Computed values

Compound	Space group	System	Functional	Calculated E_g^dir [eV]	lab value
MgCu2SnS4	I-4	-	PBEsol	0.325	MgCu2SnS4 (I-4): band gap = 1.55 eV (film, optical absorption)
ScSbSeTe2	-	sheet	HSE06	1.377	-
wurtzite BP	P6_3mc, hexagonal	-	r²SCAN0	4.443	BP (F-43m): smallest direct gap = 4.25 eV (film, photo- and electroreflectance)
orthorhombic BaTiO3	-	[100] axis strained by +4.5%, remaining dimensions unchanged	HSE06	4.164	unstrained BaTiO3 (tetragonal, P4mm): smallest direct gap = 3.05 eV (single crystal, 298 K, from k^2 extrapolation, optical absorption edge)
18R-ZnS	R3m, rhombohedral	-	PBEsol	2.109	ZnS (cubic, F-43m): band gap = 3.68 eV (298 K)
LaScBiAlO6	R3, rhombohedral	shear strain of +5.4% between the [11-20] and [1-100] directions	PBE0	4.408	-
BaTaSbO6	F-43m, cubic	lattice fixed to that of SrTaSbO6	HSE06@PBE	4.933	-
BN	P-6m2, hexagonal	input structure in space group P-6m2	LDA	4.322	BN (hexagonal layered, P63/mmc): smallest direct gap = 6.36 eV (film, 300 K, photocurrent excitation spectroscopy)
β-GaSe	P6_3/mmc, hexagonal	-	HSE06	1.711	smallest direct gap = 1.97 eV (powder, diffuse reflectance)
InP	-	-	PBE	0.445	band gap = 1.35 eV (300 K)
SiGe	R3m, rhombohedral	+0.8% biaxial strain parallel to (0001)	PBE0	1.653	-
GeS	-	atomically thin sheet	WC	1.460	-
stishovite (SiO2)	P42/mnm	+4.5% uniaxial strain along [110], other dimensions held	PBE	4.667	unstrained SiO2 (P42/mnm): optical gap = 8.75 eV (single crystal, 290 K, optical absorption threshold)
SnGeSeTe	-	atomically thin sheet, uniaxial ε = +1% along the shortest lattice translation	HSE06@PBE	1.151	-
MgHg3Zn4S8	Pm, monoclinic	+1.5% [100] uniaxial strain	PBEsol	0.640	-
Cd7ZnSe8	P3m1, trigonal	shear strain of +1.2% between the [11-20] and [0001] directions	PW91	0.714	-
TiSi3C4	P3m1, trigonal	4.5 GPa	LDA	1.371	-
Cd5Hg3Te8	Pm, monoclinic	ordering with Pm symmetry, 54% of pairs unlike	r²SCAN	0.482	-
Zn2SnGeO6	R3, rhombohedral	+2% [0001] uniaxial strain	HSE06@PBE	3.942	-
body-centered tetragonal ZnO	-	-	GW (G0W0 from PBE)	1.970	ZnO (wurtzite, P63mc): band gap = 3.2 eV
SnSi3C4	P3m1, trigonal	-	GW (G0W0 from PBE)	3.403	-
HfSnO4	P-4m2, tetragonal	-	GW (G0W0 from PBE)	3.058	-
Ba2TiSnO6	P4/mmm, tetragonal	-	LDA	2.083	-
Cs2S3	Cmc21	+2% biaxial strain in the (010) plane	HSE06	2.425	-
γ-Si3N4	Fd-3m, cubic	-	revPBE+D3(BJ)	3.411	band gap = 4.8 eV (c (cubic))
Sr2HgB2O6	R-3m, rhombohedral	-3% biaxial strain parallel to (0001)	HSE06@PBE	3.131	-
Zn2NCl	P3m1	+1% biaxial strain in the (0001) plane	LDA	0.208	unstrained Zn2NCl (Pna21): band gap = 3.21 eV
InScN2	P3m1, trigonal	6 GPa	HSE06	2.699	-
AlBNP	P3m1, trigonal	(0001) in-plane biaxial strain of -3%, no out-of-plane cell relaxation	HSE06@PBE	2.256	-
HfZrC2O8	I-4m2	at 1.5 GPa	HSE06@PBE	6.965	-
Cu2PbO2	C2/c	+2.25% shear strain between [001] and [010]	r²SCAN	1.013	unstrained Cu2PbO2 (C2/c): band gap = 1.7 eV (powder, optical measurement)
Mg2PCl	R3m, rhombohedral	-	PBE+D3	0.284	-